Simulation summary

According to r²SCAN, tetragonal InAsO$_4$ in #88 has a volume of 10.9 Å³ per atom. According to EAM (force field), Pt2AgCu5 in P4/mmm has a volume of 12.8 Å³ per atom. At the GAM level, tetragonal Zr$_8$LiPdAg$_2$ in #139 shows a volume of 21.5 Å³ per atom. At the PBEsol0+SOC level, trigonal ordered MgS$_{0.5}$Te$_{0.5}$ in #156 shows a volume of 27.3 Å³ per atom. According to r²SCAN+D3(BJ), 1T-SnSe2 in P-3m1 has a volume of 26.3 Å³ per atom. Experiment gives it a volume of 25.73 Å³/atom (diffraction). According to SevenNet-0 (machine-learned potential), cubic Ba$_2$ZrNbO$_6$ in #225 (at a pressure of 6 GPa) has a volume of 14.3 Å³ per atom. At the rev-vdW-DF2 level, orthorhombic TiWSi$_4$ in #22 shows a volume of 14.0 Å³ per atom. At the LDA+U level, trigonal SrCoO$_6$Cl in #149 shows a volume of 11.1 Å³ per atom. According to PBEsol, hexagonal Sc$_3$LiIn$_3$Si$_2$ in #189 has a volume of 18.8 Å³ per atom. At the PET-MAD-S 1.6 (machine-learned potential) level, tetragonal ordered Ge$_{0.25}$Si$_{0.75}$ in #115 (at a pressure of 2 GPa) shows a volume of 20.3 Å³ per atom. According to LDA, tetragonal CuS in #131 has a volume of 17.0 Å³ per atom. In the lab, CuS (P63/mmc) shows a volume of 16.96 Å³/atom (295 K, diffraction). At the r²SCAN level, cubic Cu$_6$SnWS$_8$ in #216 shows a volume of 19.7 Å³ per atom. At the LDA level, tetragonal YTi$_2$N$_3$ in #139 (at a pressure of 4.5 GPa) shows a volume of 10.6 Å³ per atom. At the PBEsol+D3 level, InGa5Sb6 in R3 (+2% biaxial strain in the (0001) plane) shows a volume of 29.9 Å³ per atom. According to PBEsol, cubic BaSrCaMoO$_6$ in #216 has a volume of 14.2 Å³ per atom. At the HSE06+D3 level, PtS2Cl2 in C2/m shows a volume of 21.1 Å³ per atom.